First-principles data

S3 Te1 Zr2 (space group C2, no. 5) / PBE0@PBE / theoretical band gap 2.9 eV
zinc-blende AlAs (space group F-43m) / PBE / volume per atom 24 Å³/atom; vs expt.: volume = 22.67 Å³/atom (diffraction)
Bi2 Se3, freestanding sheet / PBE+D3(BJ) / ionisation energy 5.9 eV
BiSbSe3, sheet, two layers, parallel, Se over Se / LDA / ionisation energy 5.7 eV
Se1 Te1 W1, freestanding sheet, bilayer, one layer rotated by 180°, Te directly above Se / r2SCAN+rVV10 (remark: doubtful) / ionisation energy 5.5 eV
As1 Cd4 Cl2 P1 (space group Pm, no. 6), (2+2) SL / PBEsol / density 4.646 g/cm^3 / mean nearest-neighbour distance 2.554 Å / lattice parameter a 6.804 Å / unit-cell edge length b 4.331 Å / lattice parameter c 15.20 Å / β angle of the conventional unit cell 90.06 °
Se2 Ti1, freestanding sheet, 180°-twisted bilayer, Se-on-Se stacking / PBE+D3(BJ) / ionisation energy 6.0 eV
Al2 As1 B2 N2 P1 (space group P-6m2, no. 187), (1+1) SL / LDA (remark: doubtful: it includes the strain energy of another functional's geometry) / ΔE<sub>f</sub> -0.4 eV atom⁻¹